Computed values

Formula	Space group	Functional	Result	experiment
CaLaFeO4	P4/nmm	HSE06	calculated minimum direct energy gap 3.91 eV; ρ 5.44 g cm⁻³; signed distance to the hull of all other phases (positive above) 51 meV/atom	-
GaNiYS$_{4}$	Pnma	r2SCAN+rVV10	calculated minimum direct energy gap 1.68 eV	-
V$_{4}$BeO$_{9}$	P4/n	r2SCANh	calculated minimum direct energy gap 2.45 eV; ρ 3.81 g cm⁻³; signed distance to the hull of all other phases (positive above) 83 meV/atom	-
Sc$_{2}$MgS$_{4}$	Cmc2$_{1}$	HSE06	calculated minimum direct energy gap 2.38 eV	Sc2MgS4 (Fd-3m): band gap 3.0 eV (powder, 300 K, optical)
VMgSiO$_{4}$	Pnma	HSE06	calculated minimum direct energy gap 3.68 eV	-
CrBa$_{2}$S$_{4}$	Pnma	HSE06	calculated minimum direct energy gap 1.87 eV; ρ 4.03 g cm⁻³; signed distance to the hull of all other phases (positive above) 114 meV/atom	-
HfPtTeSe$_{6}$	P2/m	r2SCAN+rVV10	calculated minimum direct energy gap 0.87 eV	-
Ta$_{2}$ZrO$_{6}$	P2$_{1}$/c	HSE06	calculated minimum direct energy gap 1.29 eV; ρ 8.42 g cm⁻³; signed distance to the hull of all other phases (positive above) 50 meV/atom	-
As$_{9}$F	P3	HSE06	calculated minimum direct energy gap 2.30 eV	-
MgB$_{12}$H$_{9}$	C2/m	HSE06	calculated minimum direct energy gap 5.44 eV	-
CuFeB$_{2}$O$_{6}$	R$\bar{3}$	r2SCAN+U	calculated minimum direct energy gap 1.07 eV	-
B$_{5}$C$_{2}$	P2$_{1}$/c	HSE06	calculated minimum direct energy gap 4.17 eV	-
Tc$_{2}$BiNaO$_{6}$	Pmn2$_{1}$	HSE06	calculated minimum direct energy gap 2.58 eV	-
PNO$_{5}$	Cc	HSE06+D3	calculated minimum direct energy gap 6.44 eV; ρ 2.15 g cm⁻³	-
OsScPb$_{2}$O$_{6}$	R3	HSE06	calculated minimum direct energy gap 2.41 eV	-
AlCoO$_{3}$	R$\bar{3}$	HSE06	calculated minimum direct energy gap 4.50 eV	-
RuWO4N	Pccn	r2SCAN+rVV10	calculated minimum direct energy gap 1.30 eV	-
BaSiF$_{6}$	R$\bar{3}$m	HSE06	calculated minimum direct energy gap 10.17 eV	-
BO	Pnnm	HSE06	calculated minimum direct energy gap 4.75 eV	-
SnPbSe$_{3}$	Pnma	r2SCAN+rVV10	calculated minimum direct energy gap 0.81 eV	-
SnCrSeO$_{4}$	P1	r2SCAN+U+rVV10	calculated minimum direct energy gap 0.18 eV	-
Ni2InAlO5	Pmma	r2SCAN+U	calculated minimum direct energy gap 2.15 eV	-
Ti$_{2}$Se$_{5}$	P$\bar{1}$	r2SCAN+rVV10	calculated minimum direct energy gap 0.40 eV	-
TaLaBa$_{2}$O$_{6}$	P2$_{1}$/c	HSE06	calculated minimum direct energy gap 5.20 eV; calculated band gap with SOC 5.08 eV	-